Simulation summary

ordered CuMnAs0.5Sb0.5 in No. 11 was studied in DFT-PBE, where its volume equals 16.0 Å³ per atom.
ordered Zr0.25Ti0.75O2 in No. 65 (-2.4% biaxial strain parallel to (010)) was studied in DFT-PBE, where its volume equals 10.8 Å³ per atom.
15R-zinc sulfide in No. 160 (shear strain of +1.12% between the [1-100] and [0001] directions) was studied in PET-OMat-S (machine-learned potential), where its energy relative to the unstrained cell equals 0.249 meV/atom and its shear stress equals 0.346 GPa.
Within SevenNet-0 (machine-learned potential), beta-gallium oxide in No. 12 is found to have a volume of 11.0 Å³ per atom. Experiment gives it a volume of 10.44 Å³/atom (273 K, diffraction).
PtFeGd in No. 74 (+1.2% biaxial strain parallel to (001)) was studied in DFT-PBE, where its magnetic moment equals 3.08 μB per atom.
Within DFT-PBEsol, B2Al3P4As in R3m is found to have a shear modulus (Hill average) of 57.25 GPa, a Young's modulus (Hill average) of 143.7 GPa, an elastic constant C11 of 167.5 GPa, an elastic constant C12 of 50.72 GPa and an elastic constant C13 of 52.37 GPa.
Within DFT-PBEsol, AlIn2As3 in No. 156 is found to have a density of 5.056 g/cm³, a mean distance to the nearest neighbour of 2.541 Å, a lattice constant a of 4.210 Å, a lattice constant c of 10.30 Å and a mean distance from the As site to its 4 nearest neighbours of 2.579 Å.
Within DFT-HSE06, InCuPI in No. 24 (shear strain of +1.5% between the [010] and [001] directions) (remark: doubtful: the step to a band edge, which was taken from another method's bands, may not hold here) is found to have a calculated band gap of 1.05 eV.
A freestanding sheet of Ga3Se2S (+3% in-plane biaxial strain) was studied in DFT-PBE, where its mean in-plane stress, positive in tension equals 2.359 N/m.
Fe4RbO5F in No. 12 was studied in PBE+U, where its lattice constant a equals 5.652 Å, its lattice constant b equals 5.672 Å, its lattice constant c equals 8.635 Å and its β of the conventional cell equals 90.40 °.
Fe2CoNiB2 in Cm was studied in DFT-PBE, where its density of states within about 0.2 eV of the Fermi level equals 0.909 states/eV per atom, its spin polarisation near the Fermi level equals -42.17 % and its largest spin moment on one atom equals 1.999 μB.
Within DFT (LDA), hexagonal lithium peroxide (+1.5% biaxial strain parallel to (0001)) (remark: doubtful) is found to have a hole mass (harmonic mean over directions) of 2.495 m_e.